DFT results

Within r2SCAN, RbLiMg$_{3}$O$_{4}$ [Cm] (remark: without LO-TO splitting) is found to have a highest phonon wavenumber at q = 0 (without LO–TO splitting) of 631 cm-1.

GeCu$_{2}$O$_{4}$ [C2/c] (under uniaxial strain of -1.2% in the [100] direction) was studied in HSE06 (remark: without LO-TO splitting), where its highest phonon wavenumber at q = 0 (without LO–TO splitting) equals 824 cm-1.

HfScZnGa [I-4m2] (same cell size and shape as HfTiZnGa) was studied in PET-OMAD-S (machine-learned potential) (remark: without LO-TO splitting), where its highest phonon wavenumber at q = 0 (without LO–TO splitting) equals 279 cm-1.

Within PBEsol+D3(BJ), Li$_{2}$CdCl$_{2}$Br$_{2}$ [Cmmm] (remark: without LO-TO splitting) is found to have a highest phonon wavenumber at q = 0 (without LO–TO splitting) of 334 cm-1.

CaIrO3-type MgGeO$_{3}$ (under biaxial strain of -1% in the (100) plane) was studied in r2SCAN (remark: without LO-TO splitting), where its highest phonon wavenumber at q = 0 (without LO–TO splitting) equals 779 cm-1. As measured, unstrained MgGeO3 (R-3) has a highest zone-centre phonon of 719 cm⁻¹ (powder, 293 K, Raman spectroscopy).

Within PET-OMat-S (machine-learned potential), MgV2O6 [C2/m] (-2.4% biaxial strain in the (010) plane) (remark: without LO-TO splitting) is found to have a highest phonon wavenumber at q = 0 (without LO–TO splitting) of 967 cm-1. Experiment gives unstrained MgV2O6 (monoclinic brannerite-type, C2/m) a highest zone-centre phonon of 922 cm⁻¹ (powder, 300 K, Raman).

KAgC$_{2}$ [P4/mmm] (-2.25% (110) biaxial strain, out-of-plane dimension fixed) was studied in PBEsol (remark: without LO-TO splitting), where its highest phonon wavenumber at q = 0 (without LO–TO splitting) equals 2051 cm-1. Experiment gives unstrained KAgC2 (P4/mmm) a highest zone-centre phonon of 1963 cm⁻¹ (Raman).

Within PBEsol, TiAl3-type Pd$_{3}$In (+2.25% uniaxial deformation along [110], cell otherwise fixed) (remark: without LO-TO splitting) is found to have a highest phonon wavenumber at q = 0 (without LO–TO splitting) of 196 cm-1.

cubic MnZrF$_{6}$ [Fm-3m] (+1% (001) biaxial strain, out-of-plane dimension fixed) was studied in r2SCAN (remark: without LO-TO splitting), where its highest phonon wavenumber at q = 0 (without LO–TO splitting) equals 625 cm-1.

Within PBEsol, CaNi$_{2}$Cd [R-3m] (remark: without LO-TO splitting) is found to have a highest phonon wavenumber at q = 0 (without LO–TO splitting) of 249 cm-1.

ordered BaPdTe$_{0.75}$Se$_{0.25}$ [Imm2] (under biaxial strain of +1% in the (010) plane) was studied in r2SCAN (remark: without LO-TO splitting), where its highest phonon wavenumber at q = 0 (without LO–TO splitting) equals 149 cm-1.

Within r2SCAN, Fe3Al2Pb [P-6m2] (remark: without LO-TO splitting) is found to have a highest phonon wavenumber at q = 0 (without LO–TO splitting) of 357 cm-1.

CaZn$_{2}$As$_{2}$ [P-3m1] (under biaxial strain of -1% in the (0001) plane) was studied in PBEsol (remark: without LO-TO splitting), where its highest phonon wavenumber at q = 0 (without LO–TO splitting) equals 217 cm-1.

CsAgPo [P4/nmm] (+3% biaxial strain in the (001) plane) was studied in r2SCAN (remark: without LO-TO splitting), where its highest phonon wavenumber at q = 0 (without LO–TO splitting) equals 79 cm-1.

RhAsSe [P213] (at 20 GPa) was studied in PBEsol (remark: without LO-TO splitting), where its highest phonon wavenumber at q = 0 (without LO–TO splitting) equals 330 cm-1.

ordered Hg$_{0.25}$Zn$_{0.75}$S$_{0.25}$Te$_{0.75}$ [P3m1] (+2.4% (10-10) biaxial strain, out-of-plane dimension fixed) was studied in GAM (remark: without LO-TO splitting), where its highest phonon wavenumber at q = 0 (without LO–TO splitting) equals 257 cm-1.